Computed values

D019 WIr<sub>3</sub> / r2SCAN / density of states within about 0.2 eV of the Fermi level: 0.516 states/eV per atom
La<sub>2</sub>Pt in R-3m / vdW-DF3-opt1 / density of states within about 0.2 eV of the Fermi level: 1.176 states/eV per atom / mean Fermi velocity: 3.580 10⁵ m/s
NbTaInC in P-3m1 / LDA / density of states within about 0.2 eV of the Fermi level: 0.436 states/eV per atom
Ir<sub>3</sub>PdNi<sub>4</sub> in Pmm2, at the lattice parameters of Co<sub>3</sub>PdNi<sub>4</sub> / PBEsol / density of states within about 0.2 eV of the Fermi level: 1.248 states/eV per atom
Ti<sub>2</sub>Zr<sub>2</sub>O in P4/mmm, under biaxial strain of -1.6% in the (110) plane / WC / density of states within about 0.2 eV of the Fermi level: 1.150 states/eV per atom
Ta<sub>2</sub>V<sub>3</sub>W in R-3m, under biaxial strain of -1% in the (11-20) plane / r2SCAN (remark: doubtful: the average over energy may be far from the value at the Fermi level itself, and can even change the other way) / density of states within about 0.2 eV of the Fermi level: 0.475 states/eV per atom
La<sub>3</sub>Au<sub>2</sub> in I4/mmm / LDA (VWN) / density of states within about 0.2 eV of the Fermi level: 1.056 states/eV per atom
1T-silicon ditelluride, +1.2% strain applied along the [1-100] axis / LDA / density of states within about 0.2 eV of the Fermi level: 0.472 states/eV per atom / mean Fermi velocity: 5.541 10⁵ m/s / energy relative to the unstrained cell: 0.847 meV/atom / uniaxial stress, positive in tension: 0.679 GPa
YFeGa in P4/nmm, under biaxial strain of +1% in the (110) plane / PBEsol / density of states within about 0.2 eV of the Fermi level: 0.815 states/eV per atom / energy relative to the unstrained cell: 1.849 meV/atom / mean in-plane stress, positive in tension: 1.771 GPa
PbAg2AlSe4 in I222 / PBEsol / density of states within about 0.2 eV of the Fermi level: 0.289 states/eV per atom
NbCr<sub>2</sub>InB<sub>4</sub> in Pmmm, at the lattice parameters of VCr<sub>2</sub>InB<sub>4</sub> / r2SCAN / density of states within about 0.2 eV of the Fermi level: 0.426 states/eV per atom
CrTi<sub>2</sub>HfN<sub>4</sub> in R3m, under 6 GPa / PBEsol / density of states within about 0.2 eV of the Fermi level: 0.322 states/eV per atom / spin polarisation near the Fermi level: -22.24 % / largest spin moment on one atom: 2.057 μB
WTi2Al3 in Amm2 / PBEsol / density of states within about 0.2 eV of the Fermi level: 0.704 states/eV per atom
Sc<sub>3</sub>AlO in Pm-3m / WC / density of states within about 0.2 eV of the Fermi level: 0.672 states/eV per atom
Pt2Mo-type VNi<sub>2</sub> / HSE06 / density of states within about 0.2 eV of the Fermi level: 0.601 states/eV per atom / mean Fermi velocity: 5.011 10⁵ m/s
Mg4Sn3 in Immm, +1.8% shear strain between [100] and [010] / TASK / density of states within about 0.2 eV of the Fermi level: 0.320 states/eV per atom
In<sub>2</sub>Ga<sub>2</sub>SbTe<sub>3</sub> in Imm2, at the lattice parameters of Al<sub>2</sub>In<sub>2</sub>SbTe<sub>3</sub> / r2SCAN / density of states within about 0.2 eV of the Fermi level: 0.319 states/eV per atom
Ba<sub>4</sub>PtTeI<sub>2</sub> in P2/m / mBEEF / density of states within about 0.2 eV of the Fermi level: 0.609 states/eV per atom
PtAl<sub>5</sub> in P-3m1, at the lattice parameters of NiAl<sub>5</sub> / r2SCAN / density of states within about 0.2 eV of the Fermi level: 0.327 states/eV per atom / shear modulus (Hill average): 57.99 GPa / Young's modulus (Hill average): 154.4 GPa / elastic constant C11: 236.1 GPa / elastic constant C12: 122.4 GPa / elastic constant C13: 95.87 GPa
La<sub>2</sub>FeGaC in P4/mmm, at the lattice parameters of Sc<sub>2</sub>FeGaC / r²SCAN+rVV10 / density of states within about 0.2 eV of the Fermi level: 0.627 states/eV per atom / spin polarisation near the Fermi level: 6.56 % / largest spin moment on one atom: 0.845 μB
CoFe<sub>3</sub>Ni<sub>4</sub> in P4/mmm, applied [100]–[001] shear of +4.5% / r2SCAN / density of states within about 0.2 eV of the Fermi level: 0.599 states/eV per atom / spin polarisation near the Fermi level: -59.57 % / largest spin moment on one atom: 3.025 μB
V2Fe in P-3m1 / r2SCAN (remark: doubtful: a missing or small moment may come from starting with too little spin, or none) / density of states within about 0.2 eV of the Fermi level: 0.988 states/eV per atom / mean Fermi velocity: 3.030 10⁵ m/s
UPd2Al3 in P6/mmm / MS0 (remark: not the ground state) / density of states within about 0.2 eV of the Fermi level: 0.622 states/eV per atom / spin polarisation near the Fermi level: 43.28 % / largest spin moment on one atom: 2.157 μB [experiment: ordered moment = 0.85 μB (hexagonal, for U)]
La<sub>4</sub>InGaN<sub>2</sub> in P-6m2, at the lattice parameters of Sc<sub>4</sub>InGaN<sub>2</sub> / HSE06 / density of states within about 0.2 eV of the Fermi level: 0.622 states/eV per atom
SrMgAg<sub>2</sub>Au<sub>3</sub> in C2 / HSE12s / density of states within about 0.2 eV of the Fermi level: 0.321 states/eV per atom
Hf<sub>4</sub>BC<sub>3</sub> in Pm-3m / LDA (VWN) / density of states within about 0.2 eV of the Fermi level: 0.257 states/eV per atom
SrRu<sub>2</sub>Pb<sub>2</sub> in I4/mmm / r2SCAN / density of states within about 0.2 eV of the Fermi level: 0.558 states/eV per atom
GaCoF6 in R-3, at 7.5 GPa / r2SCAN / density of states within about 0.2 eV of the Fermi level: 0.625 states/eV per atom / spin polarisation near the Fermi level: -100 % / largest spin moment on one atom: 3.240 μB
CeIrCoSi<sub>2</sub> in I-4m2 / r2SCAN (remark: doubtful) / density of states within about 0.2 eV of the Fermi level: 0.917 states/eV per atom
Ti<sub>2</sub>Se<sub>3</sub> in R-3m, uniaxial ε_[11-20] = +2%, ε<sub>⊥</sub> = 0 / HISS / density of states within about 0.2 eV of the Fermi level: 0.397 states/eV per atom
ZrSn<sub>2</sub>S<sub>2</sub>Te<sub>2</sub>Se<sub>2</sub> in C2/m / r²SCAN+D3(BJ) / density of states within about 0.2 eV of the Fermi level: 0.235 states/eV per atom
Y<sub>3</sub>C<sub>2</sub> in R-3m, under 1.5 GPa / PBEsol / density of states within about 0.2 eV of the Fermi level: 0.395 states/eV per atom